First-principles data

crystal	symmetry	system	functional	calculated energy gap [eV]	experimental value
rhombohedral Mn3 S1 Se2	R-3m, No. 166	-	r2SCAN+rVV10	1.18	-
LiCuTe	P4/nmm	-	hybrid DFT (HSE06)	2.03	-
tetragonal lithium osmium oxide (LiOsO₄)	I-4m2, No. 119	-	hybrid DFT (HSE06)	1.93	-
orthorhombic W-Mn-Fe compound WMn₄Fe	Cmmm, No. 65	-	DFT (r2SCAN)	0.00	-
trigonal Sb3 Sc2 Si5	P3m1, No. 156	spin-restricted	r2SCAN+rVV10	0.00	-
tetragonal B50 C2 Mg1	P-4, No. 81	-	hybrid DFT (HSE06)	2.18	-
trigonal titanium ruthenium boride (TiRu₃B₂)	P3m1, No. 156	-	DFT (r2SCAN)	0.00	-
triclinic Ni₂O(SO₄)₂·9H₂O	P1, No. 1	-	r2SCAN+rVV10	0.57	-
Ti3B	P21/m	-	DFT (r2SCAN)	0.00	-
monoclinic lanthanum yttrium oxide (LaYO₃)	Cm, No. 8	-	hybrid DFT (HSE06)	5.09	-
FeAl	P21/m	-	DFT (r2SCAN)	0.00	FeAl (Pm-3m): band gap 0 eV (metallic, no gap)
orthorhombic copper vanadium oxide (Cu₄VO₄)	Cmcm, No. 63	-	r2SCAN+U	0.50	-